Simulation summary

When cubic SrF2 [Fm-3m] is calculated with OFR2 (remark: without LO-TO splitting), the highest phonon wavenumber at q = 0 (without LO–TO splitting) is 284 cm-1. Measurements on it find a highest zone-centre phonon of 383 cm⁻¹ (fluorite, 300 K). When cryolite (Na3AlF6) is calculated with PBEsol, the static εr is 6.9. When it is measured, the static permittivity is 6 (bulk value). We ran revPBE on B2 RuGa and found that its local spin moment on Ru is 0.00 μB. We ran r2SCAN+D3 on cubanite (CuFe2S3) (remark: D3 may have made this false; in its own antiferromagnetic order) and found that its net magnetic moment μ is 0.00 μB per atom. We ran vdW-DF3-opt2 on chalcopyrite AgGaTe2 and found that its mean atomic volume is 30.7 A^3/atom. In the lab, it shows a volume of 29.51 Å³/atom (diffraction). When orthorhombic SiS2 is calculated with r2SCANh, the calculated Eg (direct) is 4.33 eV. When Cd1 O3 Si1 [#14] is calculated with PBE0, the calculated E_gap is 5.16 eV. Experimentally, it has a band gap of 5.1 eV (powder, 10 K, synchrotron UV-VUV luminescence excitation edge). When tetragonal Cd3P2 is calculated with r2SCAN+D3, the unit cell dimension a is 8.735 angstrom and the c is 12.253 angstrom. Experimentally, Cd3P2 (P42/nmc) has a = 8.75, c = 12.28 Å (Zn3P2 type). We ran r2SCAN on B20 FeSi and found that its local spin moment on Fe is 1.50 μB. When K2Sn2S5 [C2/c] is calculated with rVV10, the E_form is -0.82 eV per atom. When RbPSe6 [Pca21] is calculated with RPBE (remark: it relaxed far from the starting structure), the mean atomic volume is 43.2 A^3/atom. When it is measured, the volume is 28.92 Å³/atom (293 K, diffraction). When cubic Laves phase HoIr2 is calculated with RPBE, the E_form is -0.81 eV per atom. When monazite-(Nd) (NdPO4) is calculated with r2SCANh, the mean atomic volume is 12.2 A^3/atom. Experimentally, NdPO4 (P21/c) has a volume of 12.14 Å³/atom (diffraction). We ran LDA on Ba5Nb4O15 [P-3m1] and found that its calculated Eg (direct) is 2.78 eV. Measurements on Ba5Nb4O15 (P-3m1) find a smallest direct gap of 3.9 eV (powder, diffuse reflectance). We ran rVV10 on YAlO3 perovskite and found that its mean atomic volume is 10.6 A^3/atom. In the lab, YAlO3 (P63/mmc) shows a volume of 12.34 Å³/atom (diffraction). We ran optB86b-vdW on Li1 N1 O3 [#167] and found that its mean atomic volume is 9.6 A^3/atom. When β-SrCN2 [R-3m] is calculated with r2SCAN0, the calculated E_gap is 5.23 eV. We ran MS2 on B8 Na2 O13 [#14] and found that its mean atomic volume is 10.6 A^3/atom. In experiments on B8 Na2 O13 (P21/c), the volume is 10.60 Å³/atom (diffraction). When GdN [Fm-3m] is calculated with r2SCAN0, the unit cell dimension a is 4.978 angstrom. In the lab, GdN (Fm-3m) shows a = 4.99 Å (NaCl type). When vacancy-ordered double perovskite Rb2SnBr6 [Fm-3m] is calculated with HSE06, corrected for spin-orbit coupling, the calculated Eg (direct) is 2.45 eV. We ran HSE06 on ReSi [P213] and found that its E_form is -0.36 eV per atom. Experimentally, it has a formation enthalpy of -42.6 kJ/mol (298 K). When Ge1 P4 Rb4 S12 [#15] is calculated with r2SCAN, the mean atomic volume is 28.5 A^3/atom. In the lab, it shows a volume of 27.35 Å³/atom (293 K, diffraction). We ran PBEsol on Nb3Br8 [R-3m] and found that its net magnetic moment μ is 0.00 μB per atom. When rocksalt NaBr is calculated with r2SCANh, the elastic stiffness constant C33 is 46.7 GPa, the elastic stiffness constant C44 is 10.9 GPa and the elastic stiffness constant C66 is 10.9 GPa. Measurements on it find a C44 of 9.7 GPa (rock-salt, single crystal, 293 K). When alpha-Zn3P2 [#137] is calculated with r2SCAN-L, the E_form is -0.25 eV per atom. Experimentally, it has a formation enthalpy of -0.3296 eV/atom (tetragonal, 298 K). We ran PBE0 on HgIn2S4 thiospinel (at the r²SCAN equilibrium geometry) and found that its calculated Eg (direct) is 2.32 eV. In the lab, it shows a smallest direct gap of 1.75 eV (optical reflection). We ran r2SCAN on As2 O5 [#19] and found that its cohesive energy per atom is 4.01 eV per atom. In experiments on it, the cohesive energy is 4.32 eV per atom. When Cr7C3 [Pnma] is calculated with vdW-DF3-opt2, the local spin moment on Cr is 0.00 μB. When rocksalt KCl [#225] is calculated with PET-MAD, harmonic, on a structure that the potential relaxed and DFT didn't, the zone-centre transverse optical phonon frequency is 147 cm-1. Measurements on KCl (Fm-3m) find a zone-centre TO phonon of 149 cm⁻¹ (NaCl structure, 80 K, inelastic neutron scattering). We ran rev-vdW-DF2 on Nb3Au [Pm-3n] and found that its mean atomic volume is 17.7 A^3/atom. In experiments on it, the volume is 17.73 Å³/atom (diffraction). We ran PBE+D3 on dhcp La [P63/mmc] and found that its net magnetic moment μ is 0.00 μB per atom. When CaTiSiO5 [C2/c] is calculated with HSE06, the E_form is -3.18 eV per atom. When CaTiSiO5 (titanite, P21/c) is measured, the formation enthalpy is -2596.7 kJ/mol (298.15 K).